When a neutral Ca vacancy in Ca2AuGa (P4/mmm) (32-atom cell) is calculated with HSE, the density of states within about 0.4 eV of the Fermi level is 0.458 states/eV per atom.
We ran optB86b-vdW on a substitutional Ta impurity at the Al site (TaAl) (6-fold site) in Cu$_{2}$Al$_{3}$ (P-3m1, no. 164) (1 in 27) and found that its density of states within about 0.4 eV of the Fermi level is 0.339 states/eV per atom.
We ran GGA-PBEsol on Mg$_{2}$AuZn$_{3}$ (R-3m, no. 166) and found that its density of states within about 0.4 eV of the Fermi level is 0.244 states/eV per atom.
We ran r²SCAN on a substitutional In impurity at the Si site (InSi) (next to 3 C and 1 Ge) in SnSi$_{3}$C$_{2}$Ge$_{2}$ (P3m1, no. 156) (1 in 12) and found that its density of states within about 0.4 eV of the Fermi level is 0.076 states/eV per atom.
When Co3Zn (P-6m2) is calculated with HSE, the density of states within about 0.4 eV of the Fermi level is 0.364 states/eV per atom, the spin polarisation near the Fermi level is -39.46 %, the elastic constant C11 is -260.8 GPa, the elastic constant C12 is 405.4 GPa, the elastic constant C13 is 37.13 GPa and the elastic constant C33 is 258.0 GPa.
When HfZrGe$_{2}$As$_{2}$ (P4mm, no. 99) is calculated with SCAN+rVV10, the density of states within about 0.4 eV of the Fermi level is 0.314 states/eV per atom.
We ran r²SCAN on neutral O at an interstitial site ($\mathrm{O_{i}}$) in B1 TaC (32-atom cell) and found that its density of states within about 0.4 eV of the Fermi level is 0.280 states/eV per atom.
When a neutral vacancy on the Ir sublattice (VIr) in IrPd$_{3}$Al$_{4}$ (R3, no. 146) (32-atom cell) is calculated with r²SCAN, the density of states within about 0.4 eV of the Fermi level is 0.351 states/eV per atom.
When a substitutional Bi impurity at the Nb site (BiNb) (site 2 of 2) in SnNb$_{2}$MoS$_{8}$ (P3m1, no. 156) (1 in 6) is calculated with MGGAC (remark: doubtful: a missing or small moment may come from starting with too little spin, or none), the density of states within about 0.4 eV of the Fermi level is 0.314 states/eV per atom, the spin polarisation near the Fermi level is 2.36 %, the net spin moment of the cell is 0.391 μB and the largest spin moment on one atom is 0.101 μB.
When neutral H at an interstitial site ($\mathrm{H_{i}}$) in MnNi$_{6}$Zn (P-6m2, no. 187) (24-atom cell) is calculated with HSE, the density of states within about 0.4 eV of the Fermi level is 0.289 states/eV per atom, the spin polarisation near the Fermi level is -25.94 %, the net spin moment of the cell is 23.03 μB and the largest spin moment on one atom is 3.943 μB.
We ran GGA-PBEsol on VFe2PdPt5 (Fmm2) (remark: doubtful) and found that its density of states within about 0.4 eV of the Fermi level is 0.746 states/eV per atom, its spin polarisation near the Fermi level is -28.70 %, its largest spin moment on one atom is 2.791 μB and its energy of mixing from VFe2Pd6 and VFe2Pt6 in the Fmmm structure is -5.023 meV/atom.
We ran optB88-vdW on UPdIn (P-62m, no. 189) and found that its density of states within about 0.4 eV of the Fermi level is 1.998 states/eV per atom, its spin polarisation near the Fermi level is 69.05 % and its largest spin moment on one atom is 2.205 μB. Experiment gives UPdIn (P-62m) an ordered moment of 1.5 μB (for U).
We ran TM on rock-salt MnN (Fm-3m, no. 225) (remark: not the ground state) and found that its density of states within about 0.4 eV of the Fermi level is 0.560 states/eV per atom, its spin polarisation near the Fermi level is 12.18 % and its largest spin moment on one atom is 3.257 μB. In experiments on MnN (theta-MnN, tetragonally distorted NaCl type, I4/mmm), the ordered moment is 3.3 μB (for Mn, 300 K, neutron powder diffraction).
We ran r²SCAN on LaAg$_{3}$In$_{2}$ (P6$_{3}$/mmc, no. 194) (remark: doubtful) and found that its density of states within about 0.4 eV of the Fermi level is 0.332 states/eV per atom.
When a neutral vacancy on the Zr sublattice (VZr) in ZrCr$_{2}$Al$_{4}$ (I4/mmm, no. 139) (28-atom cell) is calculated with MS2 (remark: doubtful: the cells may differ in a second way, such as a distortion that only some of them made, so their differences needn't come from the stated change), the density of states within about 0.4 eV of the Fermi level is 0.651 states/eV per atom.
We ran GGA-PBEsol on a neutral vacancy on the Mo sublattice (VMo) in WMo$_{2}$Al (P4$_{2}$/mmc, no. 131) (32-atom cell) and found that its density of states within about 0.4 eV of the Fermi level is 0.527 states/eV per atom.
When a substitutional Si impurity at the Ge site (SiGe) in ZrRh$_{3}$Ge$_{2}$ (P6$_{3}$/mmc, no. 194) (1 in 12) is calculated with vdW-DF3-opt2, the density of states within about 0.4 eV of the Fermi level is 0.365 states/eV per atom.
When NbSn$_{2}$S$_{5}$Se (P1, no. 1) is calculated with vdW-DF3-opt2, the density of states within about 0.4 eV of the Fermi level is 0.262 states/eV per atom.
When a neutral vacancy on the Sc sublattice (VSc) in Ba$_{3}$Sc$_{2}$TaO$_{9}$ (P-3m1, no. 164) (30-atom cell) is calculated with HSE03, the density of states within about 0.4 eV of the Fermi level is 0.668 states/eV per atom.
We ran GGA-PBEsol on stannite Cu$_{2}$MnGeSe$_{4}$ and found that its density of states within about 0.4 eV of the Fermi level is 0.227 states/eV per atom, its spin polarisation near the Fermi level is 12.10 % and its largest spin moment on one atom is 4.028 μB.
We ran r²SCAN on a substitutional Ru impurity at the Ti site (RuTi) in orthorhombic LaTiO$_{3}$ (1 in 8) (remark: doubtful: two programs disagree under PBEsol) and found that its density of states within about 0.4 eV of the Fermi level is 0.270 states/eV per atom, its net spin moment of the cell is 5.996 μB and its largest spin moment on one atom is 0.673 μB.
When a neutral vacancy on the Sr sublattice (VSr) in Sr$_{2}$Au$_{4}$AgSn$_{3}$ (P-4m2, no. 115) (30-atom cell) is calculated with GAM, the density of states within about 0.4 eV of the Fermi level is 0.415 states/eV per atom.
We ran GGA-PBEsol on Ta substituting for Ti (next to 4 Cu and 4 Ru) in Ti4Ru3Cu (Pmmm) (1 in 16) and found that its density of states within about 0.4 eV of the Fermi level is 0.585 states/eV per atom.
When a substitutional As impurity at the Ge site (AsGe) in Ca$_{3}$PdIn$_{3}$Ge$_{2}$ (P31m, no. 157) (1 in 6) is calculated with HSE (remark: doubtful: the k-mesh, or the interpolation on it, may be too coarse), the density of states within about 0.4 eV of the Fermi level is 0.211 states/eV per atom.